DFT results

According to r²SCAN0, AlB2-type VB2 in P6/mmm has a lattice constant a of 2.972 Å and a c-axis length of 2.962 Å. Experiment gives VB2 (P6/mmm) a = 2.998, c = 3.056 Å (C32, V-rich).
At the DFT-PBEsol level, In$_5$RhCe in P4/mmm shows a lattice constant a of 4.628 Å and a c-axis length of 7.431 Å. Experiment gives it a = 4.656, c = 7.542 Å (single crystal, single-crystal diffraction).
At the r²SCAN0 level, Al$_2$CuO$_4$ in Fd$\bar{3}$m shows a lattice constant a of 8.032 Å. Experimentally, it has a = 8.086 Å (cubic spinel, 298 K).
According to BEEF-vdW, A15 V3Si in Pm-3n has a lattice constant a of 4.700 Å. When V3Si (Pm-3n) is measured, a = 4.732 Å (diffraction).
According to B3LYP, Ca$_4$PrO$_{10}$B$_3$ in Cm has a lattice constant a of 8.206 Å, a b-axis length of 16.187 Å, a c-axis length of 3.642 Å and a lattice angle β of 101.41 deg. In the lab, Ca4PrO10B3 (Cm) shows a = 8.135, b = 16.067, c = 3.602 Å (295 K, powder XRD, on the paper's own axes).
According to DFT-HSE06, AlB2-type ThSi$_2$ has a lattice constant a of 4.105 Å and a c-axis length of 4.158 Å. As measured, ThSi2 (P6/mmm) has a = 4.136, c = 4.126 Å (AlB2 type, high-temperature phase).
According to LAK, CuRb$_2$Cl$_4$ in Cmce has a lattice constant a of 15.615 Å, a b-axis length of 7.166 Å and a c-axis length of 7.163 Å. As measured, it has a = 15.534, b = 7.197, c = 7.187 Å (diffraction, on the paper's own axes).
At the r²SCAN+rVV10 level, RhSb3 in Im-3 shows a lattice constant a of 9.276 Å. In experiments on RhSb3 (Im-3), a = 9.226 Å (skutterudite).
According to r²SCAN+rVV10, LuAg2 in I4/mmm has a lattice constant a of 3.610 Å and a c-axis length of 9.070 Å. In the lab, LuAg2 (I4/mmm) shows a = 3.628, c = 9.113 Å (MoSi2 type).
At the B3LYP level, InSb$_2$Se$_4$Br in C2/m (remark: it relaxed far from the starting structure) shows a lattice constant a of 23.758 Å, a b-axis length of 4.076 Å, a c-axis length of 14.810 Å and a lattice angle β of 126.67 deg. In the lab, it shows a = 20.772, b = 4.002, c = 11.939 Å (293 K, X-ray diffraction, on the paper's own axes).
According to optB86b-vdW, SnTl$_2$S$_3$ in C2/m has a lattice constant a of 22.989 Å, a b-axis length of 3.876 Å, a c-axis length of 7.380 Å and a lattice angle β of 93.90 deg.
At the DFT-r2SCAN level, tetragonal MgH$_2$ shows a lattice constant a of 4.478 Å and a c-axis length of 2.990 Å. In the lab, MgH2 (P42/mnm) shows a = 4.517, c = 3.021 Å.